DFT results

VMoSe3Te (P3m1) was studied in rVV10, where its elastic constant C44 equals 11.65 GPa, its largest spin moment on one atom equals 0.924 μB and its Poisson's ratio (Hill average) equals 0.260. Within r²SCAN+D3(BJ), YScCu2 (P4/mmm) is found to have a volume of 18.4 Å³/atom. Within SevenNet-0+D3(BJ) (machine-learned potential), ScSb2Se2S2Br (C2/m) ([010] axis strained uniaxially by +1%) is found to have a lowest optical phonon at the zone centre (negative if imaginary) of 38.78 cm⁻¹. Within HSE06, Ni2Al (I4/mmm) (constrained to the Pt2Al lattice) is found to have a calculated band gap of 0.00 eV. Within optB88-vdW, Ta2W4Ti (R-3m) is found to have a density of states within about 0.2 eV of the Fermi level of 0.999 states/eV per atom. Pd3Pt5 (Amm2) was studied in PET-OMAD-S (machine-learned potential), where its volume equals 14.9 Å³/atom. YZn5 (P6/mmm) was studied in GGA-PBEsol, where its volume equals 16.2 Å³/atom. Experiment gives YZn5 (P6/mmm) a volume of 17.00 Å³/atom (diffraction). irarsite (IrAsS) (P213) was studied in GGA-PBEsol, where its calculated band gap equals 1.42 eV. Within vdW-DF-cx, LaHBrI (R3m) is found to have a volume of 26.7 Å³/atom. Within GGA-PBEsol, LuRu3B2 (P6/mmm) is found to have a density of states within about 0.2 eV of the Fermi level of 0.599 states/eV per atom, a Drude plasma energy (mean over directions) of 4.492 eV, a Drude plasma energy (in the basal plane) of 3.834 eV, a Drude plasma energy (along c) of 5.580 eV, a resistivity times mean free path, ρλ (mean over directions) of 11.43 10⁻¹⁶ Ω m² and a resistivity times mean free path, ρλ (in the basal plane) of 13.68 10⁻¹⁶ Ω m². ZrSn2S3Se3 (P3m1) (uniaxial ε_[11-20] = +1.5%, ε_⊥ = 0) was studied in sX-LDA, where its calculated band gap equals 1.02 eV. Within GGA-PBEsol, Ca2Si3GeO10 (P-1) (remark: doubtful) is found to have a hole mass (harmonic mean over directions) of 2.668 m_e. ScZnInO4 (Imma) was studied in PET-OMat-S (machine-learned potential), where its lowest optical phonon at the zone centre (negative if imaginary) equals 80.10 cm⁻¹, its mean lattice thermal conductivity at 300 K equals 11.05 W/(m K) and its mean lattice thermal conductivity at 300 K with a single isotope of each element equals 11.13 W/(m K). Within GGA-PBEsol, Ti2V2CN3 (Imm2) (remark: without LO-TO splitting) is found to have a highest zone-center phonon of 688 cm-1. LaRuNAs (P4/nmm) was studied in HSE06, where its density of states within about 0.2 eV of the Fermi level equals 0.230 states/eV per atom, its shear modulus (Hill average) equals 85.66 GPa, its Young's modulus (Hill average) equals 218.5 GPa, its elastic constant C11 equals 252.2 GPa, its elastic constant C12 equals 97.68 GPa and its elastic constant C13 equals 109.4 GPa. Ca2Ta2O7 (C2/m) was studied in HISS, where its calculated band gap equals 7.13 eV.